First-principles data

According to LAK, rhombohedral TlFeO3 in R-3c, rhombohedral (non-spin-polarized) has a density of states within about 0.2 eV of the Fermi energy of 1.129 states/eV per atom. According to PBE+D3(BJ), Ga3AlAs4 in Cc (remark: doubtful: it includes the strain energy of another functional's geometry) has a formation enthalpy of -0.32 eV/atom. At the LDA level, trigonal Hg8S3Se3Te2 in P3m1, trigonal shows a volumetric mass density of 8.167 g/cm3, a mean NN distance of 2.585 Å, a cell parameter a of 4.278 Å, a unit-cell parameter c of 28.14 Å and a mean Hg-site bond distance (CN = 4) of 2.630 Å. According to PBEsol, CdCr2S4 thiospinel (+1% equibiaxial strain in (001)) has a highest spin moment of any atom of 2.925 Bohr magnetons. When unstrained CdCr2S4 (normal cubic spinel, Fd-3m) is measured, the ordered moment is 3 μB (single crystal, for Cr, 2 K, SQUID magnetometry). At the PBE level, monoclinic Sc2GeSiO7 in Cm, monoclinic (remark: doubtful) shows a directionally averaged hole effective mass (harmonic mean) of 3.092 m_e. According to PBEsol, orthorhombic ordered W0.5Mo0.5O3 in Pmm2, orthorhombic (remark: doubtful: the gap is so narrow that the bands may be inverted) has a conduction-band effective mass of 0.22 m_e. At the PET-OMat-S (machine-learned potential) level, tetragonal Fe2Co2N in P4/mmm, tetragonal shows a V/N of 10.6 Å³/atom. At the SevenNet-l3i5 (machine-learned potential) level, hexagonal Zr10Al3Sb3 in P-62m, hexagonal (-2.4% equibiaxial strain in (0001)) shows a V/N of 21.4 Å³/atom. At the PET-OMat-S (machine-learned potential) level, monoclinic Mg2CdZnSe4 in Pm, monoclinic shows a lowest zone-center optical phonon frequency (negative if imaginary) of 43.51 cm⁻¹. According to PET-OMat-S (machine-learned potential), orthorhombic Cu3Co in Pmm2, orthorhombic has a lowest zone-center optical phonon frequency (negative if imaginary) of 107.3 cm⁻¹. According to PBE, orthorhombic SnHfO4 in Cmmm, orthorhombic has a static relative permittivity of 17.9. At the SevenNet-l3i5 (machine-learned potential) level, monoclinic MnCoB8 in P2/m, monoclinic shows a V/N of 7.3 Å³/atom. At the HSE03 level, rhombohedral Ga2S3 in R-3, rhombohedral shows a calculated lowest direct bandgap of 1.250 eV. In the lab, Ga2S3 (Cc) shows a band gap of 3.4 eV. At the PBE level, tetragonal BaZrAu4Al4 in P4mm, tetragonal (pressure: 2 GPa) shows a density of states within about 0.2 eV of the Fermi energy of 0.508 states/eV per atom. At the PBEsol level, tetragonal CrTaO4 in I41md, tetragonal (AFM stacking of FM (001) layers) shows a highest spin moment of any atom of 2.644 Bohr magnetons and an energy difference ΔE relative to the ferromagnetically initialised solution of 9.83 meV per Cr atom. At the MACE-MPA-0 (machine-learned potential) level, trigonal In3Ga2AlSb6 in P3m1, trigonal (ordered, space group P3m1, 25% unlike pairs) shows a bulk modulus K of 44 GPa. According to r²SCAN+D3(BJ), Mo2Se3Te in Imm2 (-1.5% biaxial strain in the (010) plane) (remark: doubtful) has a conduction-band effective mass of 0.52 m_e. At the LAK level, trigonal SrInAl2As in P3m1, trigonal (remark: doubtful: it includes the strain energy of another functional's geometry) shows a formation enthalpy of -0.26 eV/atom. At the optB88-vdW level, tetragonal LiCuCl2 in P4/mmm, tetragonal shows a V/N of 17.0 Å³/atom. At the PET-MAD-S 1.6 (machine-learned potential) level, cubic BaSnO3 (-1.5% equibiaxial strain in (111)) shows a V/N of 13.8 Å³/atom. As measured, unstrained BaSnO3 (Pm-3m) has a volume of 13.87 Å³/atom (diffraction). At the PBEsol level, a 2D form of RhO2 (+1% equibiaxial in-plane strain) shows a calculated energy band gap of 0.00 eV. According to GFN1-xTB (tight binding), SiGe in Cm (remark: without LO-TO splitting) has a maximum zone-center phonon frequency (no LO-TO splitting) of 429 cm⁻¹. Experimentally, Si0.5Ge0.5 (diamond-type random alloy, Fd-3m) has a highest zone-centre phonon of 490 cm⁻¹ (film, 300 K, Raman scattering). According to PBEsol, orthorhombic ordered Ta0.25Nb0.75O2 in Cmmm, orthorhombic (+1% equibiaxial strain in (001)) (remark: doubtful) has a strain energy per atom of 2.715 meV/atom. At the SCAN level, tetragonal Zr4CrC2N3 in I4/mmm, tetragonal shows a density of states within about 0.2 eV of the Fermi energy of 0.273 states/eV per atom, a spin polarization near the Fermi level of 14.95 % and a highest spin moment of any atom of 2.953 Bohr magnetons.